{"compound": "Sr2TeSeV4O16", "space_group": "C2/m", "method": "r²SCAN", "lattice parameter a [Å]": 16.82, "cell length b [Å]": 5.721, "c [Å]": 8.593, "density ρ [g/cm³]": 3.850, "average nearest-neighbour interatomic distance [Å]": 1.806, "conventional-cell β [deg]": 118.6}
{"compound": "TaWSSe3", "space_group": "P-3m1", "system": "at 4 GPa", "method": "r²SCAN+D3(BJ)", "lattice parameter a [Å]": 3.297, "c [Å]": 24.59, "density ρ [g/cm³]": 9.093, "average nearest-neighbour interatomic distance [Å]": 2.504, "minimum first-shell distance around W [Å]": 2.421, "d_max from W to its first coordination shell [Å]": 2.528}
{"compound": "Ga2Y2Ge2N", "space_group": "I4/mmm", "system": "5 GPa", "method": "r²SCAN", "lattice parameter a [Å]": 4.188, "c [Å]": 14.23, "density ρ [g/cm³]": 6.340, "average nearest-neighbour interatomic distance [Å]": 2.351, "minimum first-shell distance around Y [Å]": 2.284, "d_max from Y to its first coordination shell [Å]": 2.284}
{"compound": "Ru2ScP2", "space_group": "I4/mmm", "method": "r²SCAN", "lattice parameter a [Å]": 3.992, "c [Å]": 9.213, "density ρ [g/cm³]": 6.989, "average nearest-neighbour interatomic distance [Å]": 2.433}
{"compound": "C5H6IN3O2", "space_group": "P212121", "system": "2 GPa", "expt.": "C5H6IN3O2 (P212121): a = 6.702, b = 9.243, c = 13.476 Å (173 K, diffraction, on the paper's own axes)", "method": "r²SCAN+D3(BJ)", "lattice parameter a [Å]": 6.590, "cell length b [Å]": 8.277, "c [Å]": 13.45, "density ρ [g/cm³]": 2.419, "average nearest-neighbour interatomic distance [Å]": 1.199, "minimum first-shell distance around O [Å]": 1.230}
{"compound": "VTi3C4", "space_group": "Cmmm", "method": "r²SCAN", "lattice parameter a [Å]": 6.065, "cell length b [Å]": 8.558, "c [Å]": 3.028, "density ρ [g/cm³]": 5.127, "average nearest-neighbour interatomic distance [Å]": 2.126}
{"compound": "IrCo5", "space_group": "P4/mmm", "method": "GGA-PBEsol", "lattice parameter a [Å]": 2.549, "c [Å]": 10.23, "density ρ [g/cm³]": 12.16, "average nearest-neighbour interatomic distance [Å]": 2.455, "minimum first-shell distance around Ir [Å]": 2.549, "d_max from Ir to its first coordination shell [Å]": 2.573}
{"compound": "Al5NiRu4", "space_group": "C2/m", "system": "+1.5% strain applied along the [010] axis", "method": "r²SCAN", "lattice parameter a [Å]": 12.52, "cell length b [Å]": 4.251, "c [Å]": 5.105, "density ρ [g/cm³]": 7.595, "average nearest-neighbour interatomic distance [Å]": 2.529, "minimum first-shell distance around Al [Å]": 2.515}
{"compound": "Y4Te3S4", "space_group": "C2/m", "method": "HSE", "lattice parameter a [Å]": 6.723, "cell length b [Å]": 13.83, "c [Å]": 6.713, "density ρ [g/cm³]": 4.735, "average nearest-neighbour interatomic distance [Å]": 2.742, "conventional-cell β [deg]": 103.1}
{"compound": "Ti3Ga5", "space_group": "Pmmm", "method": "r²SCAN", "lattice parameter a [Å]": 3.836, "cell length b [Å]": 3.996, "c [Å]": 8.082, "density ρ [g/cm³]": 6.598, "average nearest-neighbour interatomic distance [Å]": 2.699}
{"compound": "alpha-silver aluminium oxide", "system": "-2.4% strain applied along the [1-100] axis", "expt.": "unstrained AgAlO2 (3-layer polytype, R-3m): a = 2.89, c = 18.27 Å (powder)", "method": "HSE", "lattice parameter a [Å]": 2.842, "c [Å]": 18.37, "density ρ [g/cm³]": 6.368, "average nearest-neighbour interatomic distance [Å]": 1.943, "minimum first-shell distance around Al [Å]": 1.889, "d_max from Al to its first coordination shell [Å]": 1.924}
{"compound": "Pt5Ni2", "space_group": "I4/mmm", "system": "+1.5% uniaxial strain along [110]", "method": "GGA-PBEsol", "lattice parameter a [Å]": 2.754, "c [Å]": 25.46, "density ρ [g/cm³]": 18.80, "average nearest-neighbour interatomic distance [Å]": 2.596, "minimum first-shell distance around Pt [Å]": 2.565, "d_max from Pt to its first coordination shell [Å]": 3.100}